{"formula": "Al3Ga2P3As2", "sg": "R3m", "case": "+0.75% biaxial strain in the (0001) plane", "xc": "PET-OMat-S (machine-learned potential)", "volume per atom [Å^3/atom]": 22.2}
{"formula": "ordered Sc0.8In0.2N", "sg": "Immm", "xc": "PET-OMat-S+D3(BJ) (machine-learned potential)", "volume per atom [Å^3/atom]": 11.5}
{"formula": "magnesium osmium hydride Mg2OsH6", "sg": "Fm-3m", "case": "-1.5% biaxial strain in the (111) plane", "xc": "PBEsol", "volume per atom [Å^3/atom]": 7.9}
{"formula": "Ta3CN2", "sg": "Imm2", "case": "Imm2 order with 50% unlike pairs", "xc": "PBE", "volume per atom [Å^3/atom]": 11.0}
{"formula": "ordered ZnTe0.25Se0.75", "sg": "P-43m", "xc": "Stillinger-Weber (force field)", "volume per atom [Å^3/atom]": 24.3}
{"formula": "ZrHfCN", "sg": "P3m1", "case": "-2.4% uniaxial strain along [1-100]", "xc": "optB88-vdW", "volume per atom [Å^3/atom]": 12.1}
{"formula": "Nb4P2O", "sg": "P-6m2", "case": "at 8 GPa", "xc": "PET-MAD-S 1.6 (machine-learned potential)", "volume per atom [Å^3/atom]": 15.1}
{"formula": "laitakarite (Bi4Se3)", "sg": "R-3m", "case": "+1% biaxial strain in the (11-20) plane", "measured": "unstrained Bi4Se3 (R-3m): volume = 30.08 Å³/atom (diffraction)", "xc": "PBE+D3(BJ)", "volume per atom [Å^3/atom]": 30.2}
{"formula": "CuPt-ordered InGaSb2", "sg": "R3m", "xc": "r2SCAN", "volume per atom [Å^3/atom]": 32.1}
{"formula": "ordered Sc0.25Al0.75N", "sg": "Pm", "xc": "PBE", "volume per atom [Å^3/atom]": 11.6}
{"formula": "In3NAsSb", "sg": "P3m1", "xc": "PBEsol", "volume per atom [Å^3/atom]": 25.4}
{"formula": "TiVI6", "sg": "P-31m", "case": "+0.5% uniaxial strain along [0001]", "xc": "PBE+D3(BJ)", "volume per atom [Å^3/atom]": 34.1}
{"formula": "W2GeSi3", "sg": "Cmmm", "case": "-3% uniaxial strain along [100]", "xc": "PBEsol", "volume per atom [Å^3/atom]": 13.5}
{"formula": "ordered Al0.75In0.25P", "sg": "P-43m", "case": "-0.5% uniaxial strain along [001]", "xc": "GFN1-xTB (tight binding)", "volume per atom [Å^3/atom]": 22.6}
{"formula": "cobalt platinum nickel silicide CoPt2NiSi4", "sg": "Pm", "xc": "PBE", "volume per atom [Å^3/atom]": 13.6}
{"formula": "Mg2GeSiO6", "sg": "R3", "xc": "PBE", "volume per atom [Å^3/atom]": 9.7}